hexagonal Ti2P (No. 189) by r2SCAN => theoretical energy gap 0.0 eV
ScAlCO (P63mc) by r2SCAN (remark: no self-trapped carrier was found) => EST (hole) 0.00 eV
tetragonal SrIrGe3(100) (No. 107) by r2SCAN => surface energy γ 0.9 J/m²
rhombohedral Ru4Rh5 (No. 166) by r2SCAN => modulus of rigidity (G) 177 GPa, Young's modulus 445 GPa
Ti5Si2C3 (R-3m), dilute Se solute by r2SCAN => solution energy of Se on the C site 1.40 eV, E_sol(Se_C) at the solubility limit 3.22 eV, change in supercell volume on replacing one carbon atom with selenium 13.2 Å3
cubic Ca3Zn3Te2O12 (No. 230) by r2SCAN+rVV10 => V/N 12 Å3/atom; vs measured: volume = 12.60 Å³/atom (diffraction)
tetragonal BeCdSi2As4 (No. 82) by the study of doping limits (r2SCAN, against HSE06's band edges) => depth of the n-type pinning level below the bottom of the conduction band 0.52 eV, VBM-referenced Fermi energy at the hole-doping limit 0.10 eV, doping limit (lesser of n-type and p-type) 0.10 eV
cubic Hf2MoIn (No. 225) by r2SCAN+rVV10 => ρ 12.09 g/cc, energy relative to competing phases 117 meV/atom, E_coh per atom 5.67 eV/atom, DOS at EF 0.52 per eV per atom
tetragonal Li2TiVO5 (No. 129) by r2SCAN+U (remark: the magnetic order is undecided) => net spin moment 0.0 μ_B/atom
rhombohedral BiAsTeSe2 (No. 160) by the study of doping limits (r2SCAN+rVV10, against HSE06's band edges) => depth of the n-type pinning level below the bottom of the conduction band 0.11 eV, VBM-referenced Fermi energy at the hole-doping limit -0.07 eV
rhombohedral La2MgNiO6 (No. 148) by r2SCAN+rVV10 => ρ 6.72 g/cc, energy relative to competing phases -54 meV/atom, E_coh per atom 6.13 eV/atom
orthorhombic YHgCd2(110) (No. 63) by RPBE (remark: on (110), next to Cd and Y) => final-state energy EFS for H2 dissociation (adjacent fragments, RPBE) 0.20 eV
monoclinic Hf2Nb2C3 (No. 12) by r2SCAN => E_form -0.9 eV/atom
orthorhombic Fe3Ir13 (No. 38) by r2SCAN => theoretical energy gap 0.0 eV
cubic La4Pb3 (No. 220) by PBEsol => modulus of rigidity (G) 26 GPa, Young's modulus 67 GPa
orthorhombic Sr2Ag2Sn3 (No. 63) by r2SCAN+rVV10 => net spin moment 0.0 μ_B/atom